Computed values

Zn2CrAl3O8 (zinc chromium aluminum oxide) (R-3m) by DFT (r2SCAN) -> maximum spin magnetic moment on a single atom 2.875 Bohr magnetons
Ti-Co-Ni-Al compound TiCoNiAl (F-43m) by hybrid DFT (HSE06) (remark: doubtful) -> maximum spin magnetic moment on a single atom 1.607 Bohr magnetons
NdOI (P4/nmm) by HISS -> maximum spin magnetic moment on a single atom 2.896 Bohr magnetons
MoVTe4 (molybdenum vanadium telluride) (P-3m1), under biaxial strain of +1% in the (0001) plane by hybrid DFT (HSE06) -> maximum spin magnetic moment on a single atom 1.476 Bohr magnetons
CuSiO3 (copper(II) metasilicate) (Pmma), -2.4% (001) biaxial strain, out-of-plane dimension fixed by r2SCAN+rVV10 (remark: not the ground state) -> maximum spin magnetic moment on a single atom 0.693 Bohr magnetons
Er2Zr2O7 (erbium zirconium oxide) (C2/m) by DFT-PBEsol -> maximum spin magnetic moment on a single atom 2.867 Bohr magnetons
RaSrCaFeS6 (F-43m), moments aligned ferromagnetically by hybrid DFT (HSE06) -> maximum spin magnetic moment on a single atom 2.991 Bohr magnetons
MgCo2F6 (magnesium cobalt fluoride) (P-31m) by DFT (r2SCAN) (remark: doubtful: it relaxed to a cell whose proportions differ from the given one's by over 8%) -> maximum spin magnetic moment on a single atom 2.758 Bohr magnetons
Ba2CuGe2O7 (P-421m) by DFT (r2SCAN) -> maximum spin magnetic moment on a single atom 0.684 Bohr magnetons
AgTlCoCl4 (silver thallium cobalt chloride) (I-4), parallel spins by DFT (r2SCAN) -> maximum spin magnetic moment on a single atom 2.572 Bohr magnetons
MnCr2SnO6 (manganese chromium tin oxide) (R3) by PBEsol+SOC -> maximum spin magnetic moment on a single atom 4.330 Bohr magnetons, largest magnitude of the atomic orbital moment μL 0.033 Bohr magnetons
MoSbF6 (P-3) by r2SCANh (remark: not the ground state) -> maximum spin magnetic moment on a single atom 2.604 Bohr magnetons
CuGeF4 (C2/c), P = 9 GPa by AM05 -> maximum spin magnetic moment on a single atom 0.626 Bohr magnetons
MnBeSe2 (P-4m2), spins up-up-down by hybrid DFT (HSE06) -> maximum spin magnetic moment on a single atom 4.431 Bohr magnetons, energy relative to the solution from a ferromagnetic initial guess -73.53 meV per Mn atom
CaNiO2 (calcium nickel oxide) (Pmmn), P = 2 GPa by DFT (r2SCAN) -> maximum spin magnetic moment on a single atom 1.656 Bohr magnetons
Tl2CaMn2Te4 (C2/m) by optB88-vdW -> maximum spin magnetic moment on a single atom 4.108 Bohr magnetons
Fe2As2O7 (P21/c) by HISS -> maximum spin magnetic moment on a single atom 3.583 Bohr magnetons
rutile vanadium(IV) oxide (P42/mnm), 90° spiral magnetic order by DFT-PBEsol (remark: doubtful) -> maximum spin magnetic moment on a single atom 0.680 Bohr magnetons
CuAs2O6 (P-1), -0.8% uniaxial strain along [010] by LMBJ -> maximum spin magnetic moment on a single atom 0.811 Bohr magnetons
Ru-Co-Ni compound Ru6CoNi3 (P4mm), -3.6% (001) biaxial strain, out-of-plane dimension fixed by DFT-PBEsol (remark: doubtful) -> maximum spin magnetic moment on a single atom 0.567 Bohr magnetons
K5CoSeO2 (P4/mmm) by DD-r2SCANH -> maximum spin magnetic moment on a single atom 1.966 Bohr magnetons
Gd2CN2O2 (P-3m1), +1.5% biaxial strain in the (0001) plane by PBEsol+U -> maximum spin magnetic moment on a single atom 6.850 Bohr magnetons
Au2CoGeS4 (Pmn21) by hybrid DFT (HSE06) (remark: not the ground state) -> maximum spin magnetic moment on a single atom 2.525 Bohr magnetons
NaMnO2 (sodium manganese(III) oxide) (P-1), in the AgMnO2 lattice by hybrid DFT (HSE06) -> maximum spin magnetic moment on a single atom 3.265 Bohr magnetons [observed: unstrained NaMnO2 (P-1): ordered moment = 2.92 μB (for Mn, neutron powder diffraction)]
Pb2FeTaO6 (Pmm2) by HSE12s (remark: not the ground state) -> maximum spin magnetic moment on a single atom 4.328 Bohr magnetons [observed: Pb2FeTaO6 (alloy, R3m): ordered moment = 3.08 μB (for Fe, 10 K, neutron powder diffraction)]
Ru-Ir-Co compound Ru2Ir9Co (P4/mmm), under biaxial strain of -2.4% in the (001) plane by DFT-PBEsol (remark: doubtful) -> maximum spin magnetic moment on a single atom 0.430 Bohr magnetons
MnPdSeS3 (Cm) by SCAN+rVV10 -> maximum spin magnetic moment on a single atom 3.108 Bohr magnetons
MnC18N5H16O4 (P-1), uniaxial strain ε = +4.5% along [001] by rVV10 -> maximum spin magnetic moment on a single atom 3.204 Bohr magnetons, elastic strain energy 1.661 meV/atom, σ (uniaxial, tension positive) 0.996 GPa
BaTiRuO6 (barium titanium ruthenium oxide) (P-31c) by hybrid DFT (HSE06) -> maximum spin magnetic moment on a single atom 1.587 Bohr magnetons
UNiGa5 (P4/mmm) by DFT (LDA) (remark: not the ground state; doubtful) -> maximum spin magnetic moment on a single atom 0.446 Bohr magnetons
NiTeBr (R3m), in the RhTeBr lattice by MGGAC -> maximum spin magnetic moment on a single atom 1.149 Bohr magnetons
Rb2AgHoF6 (rubidium silver holmium fluoride) (I4/m) by DFT (r2SCAN) -> maximum spin magnetic moment on a single atom 3.882 Bohr magnetons